Computed values

SnSi2O6 (space group C222), on the lattice of GeSi2O6 | PBEsol (remark: doubtful) | hole mass (harmonic mean over directions): 2.060 m_e
CoIr3 (space group Cmmm), under biaxial strain of +2.25% in the (001) plane | PW91 | density of states within about 0.4 eV of the Fermi level: 1.226 states/eV per atom | largest spin moment on one atom: 1.514 μB
TiSe2, sheet | r2SCAN (remark: doubtful) | lowest optical phonon at the zone centre (negative if imaginary): 128.1 cm⁻¹
HgCu2Br4 (space group I-42m) | GFN1-xTB (tight binding) | shear modulus (Hill average): 7.44 GPa | Young's modulus (Hill average): 19.19 GPa | elastic constant C11: 20.28 GPa | elastic constant C12: 11.68 GPa | elastic constant C13: 12.22 GPa
glaserite-type Cr2NaK3O8 | PBE+U | calculated band gap: 3.18 eV
W2CoNi (space group Pmmm), +1.5% biaxial strain in the (001) plane | PBE | longest distance from Co to its first shell of neighbours: 2.710 Å | strain normal to the (001) plane: -0.845 %
ordered In0.5Ga0.5Se (space group P-6m2) | PBE+D3(BJ) | calculated smallest direct gap: 0.417 eV
Ag2Cu2Al (space group R3m), -1.6% biaxial strain in the (0001) plane | r2SCAN | density of states within about 0.2 eV of the Fermi level: 0.270 states/eV per atom
AlAg (space group Cmmm) | r2SCAN | volume: 16.7 Å³ per atom [observed: AlAg (R-3m): volume 17.18 Å³/atom (diffraction)]
AlAuOSe (space group P4/nmm) | MACE-MPA-0 (machine-learned potential) (remark: without LO-TO splitting) | top optical phonon: 494 cm⁻¹
MgAgZn2 (space group Fm-3m), at 4 GPa | PBEsol | lattice constant a: 6.227 Å | density: 7.235 g/cm³ | mean distance to the nearest neighbour: 2.696 Å | shortest distance from Zn to its first shell of neighbours: 2.696 Å | longest distance from Zn to its first shell of neighbours: 2.696 Å | change in volume: -4.294 %
TiZrSe2Te2, nanosheet | PW91 (remark: doubtful) | work function: 5.02 eV
Sn2FeMnCo (space group Pbcm) | PBE | lattice constant a: 8.980 Å | lattice constant b: 6.536 Å | lattice constant c: 5.585 Å
Nb2Cd3Sb4 (space group P-43m) | PBEsol | energy of formation: 0.30 eV per atom
TaLi2PO6 (space group R-3) | r2SCAN | calculated band gap: 4.01 eV
Sr2HfTiO6 (space group P4/mcc) | PBEsol | density: 6.536 g/cm³ | mean distance to the nearest neighbour: 2.103 Å | lattice constant a: 5.590 Å | lattice constant c: 8.092 Å
Rb2CuBiF6 (space group P4/mmm) | PET-MAD-S 1.6 (machine-learned potential) | volume: 18.3 Å³ per atom
CoPtPdNi (space group Pmmm) | r2SCAN | net moment: 0.97 μB per atom
PtCoFe2 (space group Cmcm), sheared by +4.5% between the [010] and [100] axes | LDA | net moment: 1.83 μB per atom
ReWO6 (space group P4/mmm), under biaxial strain of -3.6% in the (001) plane | PBE | density of states within about 0.2 eV of the Fermi level: 0.162 states/eV per atom | energy relative to the unstrained cell: 82.82 meV/atom | mean in-plane stress, positive in tension: -29.22 GPa
InTi (space group P4/mmm) | rSCAN | volume: 18.8 Å³ per atom
ScInAl2N4 (space group I-4) | PBE | volume: 12.8 Å³ per atom
YInGa2N4 (space group P2/m) | PET-MAD-S 1.6 (machine-learned potential) (remark: without LO-TO splitting) | top optical phonon: 654 cm⁻¹
bütschliite CaK2C2O6, under biaxial strain of -1% in the (0001) plane | PBE | lowest optical phonon at the zone centre (negative if imaginary): 56.60 cm⁻¹ | mean electronic relative permittivity: 2.523 | long-wavelength refractive index (mean over directions): 1.589 | birefringence (extraordinary less ordinary index): -0.173 [observed: unstrained CaK2C2O6 (R-3m): refractive index 1.453 (at 589 nm, along c)]